First-principles data

According to PBE+D3(BJ), a freestanding sheet of Sb4SeTe5 [P2/m, no. 10] (1-layer-thick film) has an electron affinity of 4.25 eV. According to PBE0@PBE, a (11-20)-oriented MgCdSSe surface [P3m1, no. 156] (8.3 Å thick layer) has an IP of 7.04 eV. According to DFT (LDA), Co2Ir2C [P4/mmm] has a density of states within about 0.4 eV of the Fermi energy of 1.467 states/eV per atom and a maximum spin magnetic moment on a single atom of 0.000 Bohr magnetons. At the PW91 level, a Sn-on-Al substitution (site 2 of 2) in Ga2AlN3 [P3m1, no. 156] (25% Sn doping) (remark: doubtful) shows a cell spin magnetic moment of 0.364 Bohr magnetons and a maximum spin magnetic moment on a single atom of 0.168 Bohr magnetons. According to MACE-MPA-0 (machine-learned potential), HfCoNiSi2 [I-4m2] (remark: without LO-TO splitting) has a maximum zone-center phonon frequency (no LO-TO splitting) of 478 cm^-1. At the DFT-PBE level, MgZn3O4 [P-43m, no. 215] shows a unit-cell parameter a of 4.620 Å. Experimentally, Y2Si2O7 (C2/m) has a volume of 12.92 Å³/atom (280 K, diffraction). At the MACE-MPA-0 (machine-learned potential) level, β-Y2Si2O7 [C2/m] shows a cell volume per atom of 13.5 A^3/atom. According to DFT-PBEsol, a freestanding sheet of TiCrBr2Cl4 has a maximum spin magnetic moment on a single atom of 2.815 Bohr magnetons. At the DFT-HSE06 level, RbMg2AsS [I-4m2, no. 119] shows a calculated band-gap energy of 1.60 eV. At the DFT-r2SCAN level, a (100)-oriented α-PbO2 surface (5.1 Å thick layer) shows an electron affinity of 6.78 eV. According to DFT-r2SCAN, Cu substituting for Cr (site 3 of 4) in Mo4Cr4CN7 [P3m1] (25% Cu) (remark: doubtful) has a density of states within about 0.4 eV of the Fermi energy of 0.518 states/eV per atom. According to DFT-r2SCAN, a Cu-on-Mg substitution in double perovskite Ba2MgWO6 (sublattice concentration 1/4) has a cell spin magnetic moment of 1 Bohr magnetons and a maximum spin magnetic moment on a single atom of 0.647 Bohr magnetons. At the BLYP level, the (101) surface of PtSi4 [P4/nbm] (7.3 Å film) (remark: doubtful: it includes the strain energy of another functional's geometry) shows a surface energy per unit area of 0.21 J m⁻². Experiment gives Mg0.5Zn0.5O (alloy) a band gap of 4.5 eV (film). According to GW (G0W0 from PBE), MgZnO2 [Pmc21] has a calculated band-gap energy of 3.65 eV. According to DFT-PBE, a neutral Li interstitial in SnSi4C5 [R3m] (30-atom cell) has a maximum atomic displacement in the host lattice of 0.092 Å. According to PET-OMAD-S (machine-learned potential), Li3NbTe4 [P-43m, no. 215] has an elastic constant C11 of 17.34 GPa, an elastic constant C12 of -0.98 GPa, an elastic constant C44 of -0.56 GPa and a max. Γ phonon freq. (computed cell) of 367.5 cm^-1. At the PBE+D3(BJ) level, TaNbW2Se8 [P-6m2, no. 187] shows a unit-cell parameter a of 3.348 Å and a unit-cell edge length c of 25.35 Å. According to DFT-PBE, the (11-20) surface of Cs2FI [R-3m] (9.6 Å film) has an electron affinity of 1.71 eV. According to SCAN, a sheet of BiSbSe2Te (remark: doubtful: it includes the strain energy of another functional's geometry) has an enthalpy of mixing from the two-dimensional end members Bi2Se2Te and Sb2Se2Te of the same structure type of -0.746 meV per atom. According to DFT-PBEsol, a Sn-on-Bi substitution (site 1 of 3) in a sheet of Bi3SbSe3Te3 (sublattice concentration 1/6) has a substitutional energy of 0.23 eV. According to DFT-HSE06, a neutral Ga vacancy defect (next to 1 As and 3 Sb) in Ga3AsSb2 [Cm, no. 8] (30-atom supercell) has a cell spin magnetic moment of 1 Bohr magnetons and a maximum spin magnetic moment on a single atom of 0.154 Bohr magnetons. Experiment gives WSi2 (I4/mmm) a work function of 4.62 eV. According to revTPSS, a (0001)-oriented hexagonal WSi2 surface (4.4 Å thick layer) has a work function φ of 4.31 eV. At the DFT-HSE06 level, Cu4OSe [P-43m] shows a calculated minimum vertical band gap of 2.558 eV. At the DFT-PBE level, Ru2CoNiSi8 [C2/m] shows a cell volume per atom of 14.0 A^3/atom.